Q: What does PET-OMAD-S (machine-learned potential) give for Ir3Rh (space group No. 221)?
A: The shear modulus (Hill average) is 238.3 GPa, the Young's modulus (Hill average) is 587.7 GPa, the highest zone-centre vibration of the computed cell is 213.1 cm⁻¹, the energy of mixing from Ir and Rh in the Fm-3m structure is -8.276 meV/atom, the Poisson's ratio (Hill average) is 0.233 and the longitudinal speed of sound in a polycrystal is 5.810 km/s.

Task: estimate the DFT (LDA) result for galena (lead sulfide) (space group No. 225) (1 GPa).
Answer: shear modulus (Hill average) 35.75 GPa, Young's modulus (Hill average) 91.59 GPa, elastic constant C11 175.5 GPa, elastic constant C12 16.81 GPa, elastic constant C44 19.58 GPa and Poisson's ratio (Hill average) 0.281
In the lab, PbS (Fm-3m) at ambient pressure shows a C12 of 29.8 GPa (300 K) and a C44 of 24.8 GPa (300 K). In the lab, PbS (galena, Fm-3m) at ambient pressure shows a shear modulus of 31.9 GPa (single crystal, 298 K), a Young's modulus of 83.3 GPa and a Poisson's ratio of 0.28 (isotropic mean value for mineral). In the lab, PbS (rock salt, Fm-3m) at ambient pressure shows a C11 of 127 GPa (300 K).

Q: What does DFT-PBEsol give for ordered Cd0.5Zn0.5Se (space group No. 160)?
A: The shear modulus (Hill average) is 20.25 GPa, the Young's modulus (Hill average) is 54.28 GPa, the elastic constant C11 is 86.03 GPa, the elastic constant C12 is 40.89 GPa and the elastic constant C13 is 38.62 GPa.

Q: What does DFT-PBEsol give for Mg2TiSnO6 (space group No. 146)?
A: The shear modulus (Hill average) is 80.09 GPa, the Young's modulus (Hill average) is 205.9 GPa, the highest zone-centre vibration of the computed cell is 669.9 cm⁻¹, the energy of mixing from MgTiO3 and MgSnO3 in the R-3 structure is 28.59 meV/atom, the Poisson's ratio (Hill average) is 0.285 and the longitudinal speed of sound in a polycrystal is 7.458 km/s.

Q: What does DFT-PBEsol give for delafossite silver indium oxide (space group No. 166)?
A: The shear modulus (Hill average) is 31.58 GPa, the Young's modulus (Hill average) is 87.39 GPa, the elastic constant C11 is 172.8 GPa, the elastic constant C12 is 74.08 GPa and the elastic constant C13 is 90.50 GPa.

Task: estimate the DFT-PBEsol result for FeSe2 (space group Pa-3).
Answer: shear modulus (Hill average) 112.9 GPa, Young's modulus (Hill average) 269.3 GPa, elastic constant C11 344.4 GPa, elastic constant C12 46.99 GPa, elastic constant C44 93.76 GPa and Poisson's ratio (Hill average) 0.193

Q: What does DFT-PBEsol give for SrGaSnH (space group P3m1)?
A: The shear modulus (Hill average) is 33.87 GPa, the Young's modulus (Hill average) is 80.86 GPa, the elastic constant C11 is 117.6 GPa, the elastic constant C12 is 29.54 GPa and the elastic constant C13 is 19.93 GPa.

Q: What does PET-OMAD-S (machine-learned potential) give for 3R-copper aluminum oxide?
A: The shear modulus (Hill average) is 76.54 GPa, the Young's modulus (Hill average) is 201.1 GPa, the highest zone-centre vibration of the computed cell is 746.8 cm⁻¹, the Poisson's ratio (Hill average) is 0.314, the longitudinal speed of sound in a polycrystal is 7.414 km/s and the transverse speed of sound in a polycrystal is 3.864 km/s.

Task: estimate the EAM (force field) result for fcc lead.
Answer: shear modulus (Hill average) 4.95 GPa, Young's modulus (Hill average) 14.36 GPa, elastic constant C11 53.50 GPa, elastic constant C12 48.02 GPa, elastic constant C44 7.34 GPa and Poisson's ratio (Hill average) 0.452
In experiments on it, the shear modulus is 5.5 GPa (fcc), the Young's modulus is 16 GPa (thin rod), the C11 is 48 GPa (fcc, single crystal), the C12 is 42.3 GPa (single crystal, 298 K, adiabatic), the C44 is 14.9 GPa (single crystal, 298 K, adiabatic) and the Poisson's ratio is 0.43 (298 K).

Q: What does DFT-PBEsol give for Li2O (lithium oxide) (space group No. 225)?
A: The shear modulus (Hill average) is 72.55 GPa, the Young's modulus (Hill average) is 169.2 GPa, the elastic constant C11 is 209.8 GPa, the elastic constant C12 is 21.64 GPa and the elastic constant C44 is 60.92 GPa.
In the lab, Li2O (Fm-3m) shows a Young's modulus of 140 GPa (ceramic), a C11 of 202 GPa (300 K, inelastic neutron scattering), a C12 of 21.5 GPa (300 K, inelastic neutron scattering) and a C44 of 59 GPa (300 K, inelastic neutron scattering).

Task: estimate the MACE-MPA-0 (machine-learned potential) result for TaNbC (space group No. 156).
Answer: shear modulus (Hill average) 105.0 GPa, Young's modulus (Hill average) 277.4 GPa, elastic constant C11 438.6 GPa, elastic constant C12 166.0 GPa, elastic constant C13 166.8 GPa and elastic constant C33 458.4 GPa

Q: What does DFT-PBEsol give for ordered Ba0.375Sr0.625 (space group No. 139)?
A: The shear modulus (Hill average) is 4.70 GPa, the Young's modulus (Hill average) is 12.35 GPa, the highest zone-centre vibration of the computed cell is 98.42 cm⁻¹, the energy of mixing from Sr and Ba in the Fm-3m structure is 5.668 meV/atom, the Poisson's ratio (Hill average) is 0.313 and the longitudinal speed of sound in a polycrystal is 2.320 km/s.

Task: estimate the PET-OMAD-S (machine-learned potential) result for L12 Pd3Pt.
Answer: shear modulus (Hill average) 50.94 GPa, Young's modulus (Hill average) 141.9 GPa, highest zone-centre vibration of the computed cell 226.9 cm⁻¹, energy of mixing from Pd and Pt in the Fm-3m structure -30.04 meV/atom, Poisson's ratio (Hill average) 0.393 and longitudinal speed of sound in a polycrystal 4.442 km/s

Task: estimate the PET-OMAD-S (machine-learned potential) result for ordered Mg0.5Cd0.5S (space group No. 156).
Answer: shear modulus (Hill average) 16.27 GPa, Young's modulus (Hill average) 44.60 GPa, elastic constant C11 80.14 GPa, elastic constant C12 49.67 GPa, elastic constant C13 42.47 GPa and elastic constant C33 86.64 GPa

Task: estimate the PET-OMat-S (machine-learned potential) result for ordered Sc0.5In0.5N (space group No. 115).
Answer: shear modulus (Hill average) 45.62 GPa, Young's modulus (Hill average) 122.1 GPa, elastic constant C11 214.3 GPa, elastic constant C12 63.15 GPa, elastic constant C13 103.4 GPa and elastic constant C33 161.9 GPa

Task: estimate the PET-OMat-S (machine-learned potential) result for BeCuS2 (space group P-4m2).
Answer: shear modulus (Hill average) 30.13 GPa, Young's modulus (Hill average) 80.77 GPa, elastic constant C11 124.9 GPa, elastic constant C12 46.85 GPa, elastic constant C13 71.17 GPa and elastic constant C33 138.6 GPa

Task: estimate the DFT-PBE result for C (carbon) (space group No. 227) (12 GPa).
Answer: shear modulus (Hill average) 545.1 GPa, Young's modulus (Hill average) 1184 GPa, elastic constant C11 1113 GPa, elastic constant C12 158.8 GPa and elastic constant C44 595.8 GPa
In experiments on C (diamond, Fd-3m) at ambient pressure, the shear modulus is 535 GPa, the Young's modulus is 1000 GPa, the C11 is 1040 GPa (single crystal, 298 K), the C12 is 124.5 GPa (300 K) and the C44 is 576 GPa (300 K).

Task: estimate the PET-OMAD-S (machine-learned potential) result for SiS2 (silicon disulfide) (space group No. 154).
Answer: shear modulus (Hill average) 19.12 GPa, Young's modulus (Hill average) 48.57 GPa, elastic constant C11 50.88 GPa, elastic constant C12 25.29 GPa, elastic constant C13 15.96 GPa and elastic constant C33 112.3 GPa

Q: What does PET-OMat-S (machine-learned potential) give for CoTi3 (space group No. 123)?
A: The shear modulus (Hill average) is 51.19 GPa, the Young's modulus (Hill average) is 135.5 GPa, the elastic constant C11 is 199.2 GPa, the elastic constant C12 is 92.87 GPa, the elastic constant C13 is 95.77 GPa and the elastic constant C33 is 183.5 GPa.

Q: What does PET-OMat-S (machine-learned potential) give for bcc tantalum?
A: The shear modulus (Hill average) is 34.41 GPa, the Young's modulus (Hill average) is 97.27 GPa, the elastic constant C11 is 226.3 GPa, the elastic constant C12 is 167.9 GPa, the elastic constant C44 is 38.42 GPa and the Poisson's ratio (Hill average) is 0.413.
When it is measured, the shear modulus is 69.2 GPa (bcc, polycrystal, 298 K), the Young's modulus is 190 GPa (wire, 0.08 mm diameter), the C11 is 267 GPa (bcc), the C12 is 154.46 GPa (cubic, single crystal, 298 K), the C44 is 82 GPa (single crystal, 300 K) and the Poisson's ratio is 0.35 (body-centered cubic).

Q: What does DFT-PBEsol give for Rb2PtSi2 (space group P-3m1)?
A: The shear modulus (Hill average) is 8.73 GPa, the Young's modulus (Hill average) is 23.25 GPa, the elastic constant C11 is 18.55 GPa, the elastic constant C12 is 12.29 GPa, the elastic constant C13 is 2.14 GPa and the elastic constant C33 is 213.3 GPa.

Task: estimate the PET-OMAD-S (machine-learned potential) result for SrPd2P2 (space group No. 139).
Answer: shear modulus (Hill average) 53.46 GPa, Young's modulus (Hill average) 138.5 GPa, elastic constant C11 174.2 GPa, elastic constant C12 67.88 GPa, elastic constant C13 86.56 GPa and elastic constant C33 191.0 GPa

Q: What does PET-OMAD-S (machine-learned potential) give for RuCuAl4 (space group No. 97) (remark: doubtful: the cell is unstable against strain in DFT)?
A: The shear modulus (Hill average) is 28.84 GPa, the Young's modulus (Hill average) is 78.82 GPa, the elastic constant C11 is 133.4 GPa, the elastic constant C12 is 125.4 GPa, the elastic constant C13 is 50.20 GPa and the elastic constant C33 is 169.7 GPa.

Q: What does DFT (LDA) give for rock-salt NaF (space group Fm-3m)?
A: The shear modulus (Hill average) is 37.08 GPa, the Young's modulus (Hill average) is 92.63 GPa, the elastic constant C11 is 135.0 GPa, the elastic constant C12 is 24.77 GPa and the elastic constant C44 is 28.29 GPa.
In the lab, it shows a shear modulus of 31 GPa (polycrystal, 298 K), a Young's modulus of 77 GPa (cubic, 293 K, polycrystal average from single-crystal data), a C11 of 97 GPa (NaCl type, single crystal, 300 K), a C12 of 24.59 GPa (300 K) and a C44 of 28 GPa (villiaumite, single crystal, 298 K).